{"compound": "Ag3Te6BrCl2", "space_group": "P1", "method": "HSE03", "remark": "doubtful: the average over energy may be far from the value at the Fermi level itself, and can even change the other way", "density of states within about 0.4 eV of the Fermi level [states/eV per atom]": 0.202}
{"compound": "Ga4PBi3", "space_group": "R3m", "system": "on the lattice of Ga4AsBi3", "method": "r2SCAN", "density of states within about 0.2 eV of the Fermi level [states/eV per atom]": 0.093}
{"compound": "TaPtTe4", "space_group": "P2/m", "method": "r²SCAN+D3(BJ)", "volume [Å³ per atom]": 27.5}
{"compound": "KGaGeO4", "space_group": "C2", "method": "vdW-DF2", "remark": "doubtful: it includes the strain energy of another functional's geometry", "energy of formation [eV per atom]": -1.91}
{"compound": "La2YCu3O6", "space_group": "C2/m", "system": "(001) biaxial strain, ε = +3%", "method": "HSE06", "calculated band gap [eV]": 3.83}
{"compound": "NaPb2F5", "space_group": "I4/mmm", "method": "DD-r²SCANH", "calculated band gap [eV]": 6.74}
{"compound": "MnIr3O8", "space_group": "R-3m", "system": "+2% axial strain along [11-20] at fixed cross-section", "method": "HSE06", "remark": "doubtful: the cells may be in different spin or electronic states, so their differences needn't come from the stated change", "largest spin moment on one atom [μB]": 3.447}
{"compound": "PdCo3Au3In5", "space_group": "P3m1", "method": "HSE06", "density of states within about 0.4 eV of the Fermi level [states/eV per atom]": 0.346, "spin polarisation near the Fermi level [%]": -15.52, "largest spin moment on one atom [μB]": 1.971}
{"compound": "Na2ZnSnSe4", "space_group": "I-42m", "method": "HSE06", "lattice constant a [Å]": 7.704, "lattice constant c [Å]": 6.595, "density [g/cm³]": 4.633, "mean distance to the nearest neighbour [Å]": 2.709, "shortest distance from Sn to its first shell of neighbours [Å]": 2.535, "longest distance from Sn to its first shell of neighbours [Å]": 2.535}
{"compound": "Li2Ta2Se3S", "space_group": "P3m1", "method": "PET-OMat-S (machine-learned potential)", "volume [Å³ per atom]": 17.6}
{"compound": "C4H6I2N2Zn", "space_group": "Cmcm", "system": "at a pressure of 1 GPa", "method": "LDA", "volume [Å³ per atom]": 14.5, "measured": "C4H6I2N2Zn (Cmcm) at ambient pressure: volume = 17.37 Å³/atom (220 K, diffraction)"}
{"compound": "BaAg2AlS4", "space_group": "I-42m", "method": "PET-MAD-S 1.6 (machine-learned potential)", "shear modulus (Hill average) [GPa]": 23.06, "Young's modulus (Hill average) [GPa]": 61.00, "elastic constant C11 [GPa]": 104.3, "elastic constant C12 [GPa]": 63.98, "elastic constant C13 [GPa]": 36.04, "elastic constant C33 [GPa]": 65.00}